First-principles data

Q: What does PBEsol give for LiLuTe2 in R-3m?
A: The elastic tensor component C13 is 20.08 GPa, the elastic tensor component C33 is 58.82 GPa, the elastic tensor component C44 is 20.68 GPa, the polycrystalline Poisson's ratio ν (Hill average) is 0.234, the isotropic aggregate VP is 3.178 km s⁻¹ and the transverse elastic wave velocity in the polycrystal is 1.872 km s⁻¹.

Q: What does PET-OMat-S (machine-learned potential) give for Hf2NbRh6Zn3 in Immm?
A: The G_VRH is 55.56 GPa, the VRH Young's modulus is 151.5 GPa, the ω_max(Γ) of the simulation cell is 212.4 1/cm, the polycrystalline Poisson's ratio ν (Hill average) is 0.363, the isotropic aggregate VP is 4.763 km s⁻¹ and the transverse elastic wave velocity in the polycrystal is 2.206 km s⁻¹.

Q: What does r2SCAN give for YNaSTe in R3m?
A: The computed min. direct gap is 2.545 eV.

Q: What does r2SCAN give for NaAuBaSe₂ in No. 13?
A: The E_form is -1.40 eV/atom.

Q: What does r2SCAN give for TaGe in No. 225?
A: The electronic density of states near the Fermi level (within about 0.2 eV) is 0.579 states/eV per atom and the ⟨vF⟩ is 6.247 10⁵ m/s.

Q: What does MN15 give for Ag2Al2Se3Te in C2 (-1% biaxial strain in the (001) plane)?
A: The computed band gap is 3.52 eV.

Task: estimate the r2SCAN result for ordered Ta₀.₂₅Nb₀.₇₅B in No. 8.
Answer: average nearest-neighbor distance at the 7-coordinate Ta site 2.435 Å

Task: estimate the r2SCAN+D3(BJ) result for CaIn₂O₄ in No. 227.
Answer: average volume per atom 14.1 Å^3/atom

Q: What does MACE-MPA-0 (machine-learned potential) give for D03 Fe₃Ga in No. 225?
A: The average volume per atom is 12.3 Å^3/atom.
In the lab, Fe3Ga (Pm-3m) shows a volume of 12.45 Å³/atom (diffraction).

Q: What does r2SCAN give for Cs₂NaInI₄ in No. 10 ((001) in-plane biaxial strain of +1%)?
A: The unit-cell parameter a is 8.971 Å, the b lattice parameter is 5.137 Å, the length of lattice vector c is 8.880 Å, the D_calc is 3.916 g/cm^3, the average nearest-neighbor distance ⟨dNN⟩ is 3.517 Å and the minimum first-shell distance around In is 3.521 Å.

Task: estimate the MACE-MPA-0 (machine-learned potential) result for double perovskite Ba₂CdTeO₆.
Answer: average volume per atom 15.5 Å^3/atom

Q: What does SevenNet-l3i5 (machine-learned potential) give for InAl₄N₂P₃ in No. 160?
A: The average volume per atom is 17.4 Å^3/atom.

Task: estimate the LDA result for Zr3MnO in Pm-3m (-3% uniaxial strain along [110]).
Answer: electronic density of states near the Fermi level (within about 0.2 eV) 0.925 states/eV per atom, spin polarisation near the Fermi level -13.72 % and maximum local spin moment 3.121 μ_B

Task: estimate the HSE06 result for Ag₄CuGaAs in No. 123 (in the Pd₄CuGaAs lattice).
Answer: electronic density of states near the Fermi level (within about 0.2 eV) 0.255 states/eV per atom

Task: estimate the HSE06+D3(BJ) result for LaIBr₂ in No. 36 (uniaxial strain ∥ [100]: +2%, transverse dimensions constant).
Answer: computed min. direct gap 3.653 eV, strain energy per atom 2.454 meV atom⁻¹ and tension-positive uniaxial stress 1.186 GPa

Q: What does r2SCAN50 give for Ag₂CdSnSSe₃ in No. 8?
A: The computed band gap is 3.39 eV.

Q: What does PBEsol give for CaAg₂SiSTe₃ in No. 8?
A: The transverse elastic wave velocity in the polycrystal is 1.489 km s⁻¹ and the elastic Debye temperature θD is 164.3 K.

Q: What does r2SCAN+D3(BJ)-ATM give for SrCaZnBi₂ in No. 36?
A: The E_form is -0.85 eV/atom.

Task: estimate the HSE03 result for MgHfAg₄ in No. 65 (P = 3 GPa).
Answer: average volume per atom 17.8 Å^3/atom

Q: What does MACE-MPA-0 (machine-learned potential) give for Co₂Pt₂NiAl in No. 99 (remark: without LO-TO splitting)?
A: The top zone-centre optical mode is 258 1/cm.

Task: estimate the r2SCAN result for GaIn₄As₃Bi₂ in No. 160.
Answer: average volume per atom 31.1 Å^3/atom

Task: estimate the PBEsol result for BaSrLa2Se6 in Cm.
Answer: min. optical phonon freq. at Γ (imag. as negative) 40.90 1/cm, orientationally averaged electronic relative permittivity εr,∞ 6.388 and direction-averaged n(0) 2.527

Task: estimate the PET-OMat-S (machine-learned potential) result for ordered Rb₀.₅K₀.₅CaP in No. 99 (in the RbKCa₂As₂ lattice) (remark: without LO-TO splitting).
Answer: top zone-centre optical mode 224 1/cm

Task: estimate the TM result for SrIrZnGa in No. 160.
Answer: electronic density of states near the Fermi level (within about 0.2 eV) 0.580 states/eV per atom and ⟨vF⟩ 4.305 10⁵ m/s

Task: estimate the HSEsol result for LaCu in P63/mmc.
Answer: electronic density of states near the Fermi level (within about 0.2 eV) 0.950 states/eV per atom and ⟨vF⟩ 4.278 10⁵ m/s

Q: What does PBEsol give for Ag2GaBSSe3 in P1?
A: The conduction-band effective mass is 0.13 m₀.

Q: What does HSE06 give for ordered In₀.₈Al₀.₂N in No. 160?
A: The conduction-band effective mass is 0.10 m₀.

Q: What does PBEsol give for Ti₂In₂N in No. 166?
A: The min. optical phonon freq. at Γ (imag. as negative) is 55.27 1/cm, the basal-plane ρe-ph at 300 K is 22.20 uOhm cm, the e-ph resistivity at 300 K (I ∥ c) is 69.75 uOhm cm, the e-ph coupling constant is 0.443 and the conduction-electron mean free path at 300 K is 8.065 nm.

Q: What does LDA give for AuNi₃ in No. 221?
A: The average volume per atom is 11.7 Å^3/atom.

Task: estimate the LDA result for Cu3Au-type Mn₃Ge (+1.2% uniaxial strain parallel to [001]).
Answer: electronic density of states near the Fermi level (within about 0.2 eV) 1.443 states/eV per atom, ⟨vF⟩ 1.357 10⁵ m/s, spin polarisation near the Fermi level -33.99 % and maximum local spin moment 2.294 μ_B
In the lab, unstrained Mn3Ge (Pm-3m) shows an ordered moment of 0.87 μB (powder, for Mn, saturation magnetisation per Mn).

Q: What does PBEsol give for AgCuInGaTe₄ in No. 82?
A: The average volume per atom is 29.7 Å^3/atom.

Q: What does rSCAN give for RbLaS₂ in No. 160?
A: The computed band gap is 3.14 eV.
In experiments on RbLaS2 (R-3m), the band gap is 3.84 eV (doped, band edge in photoluminescence excitation).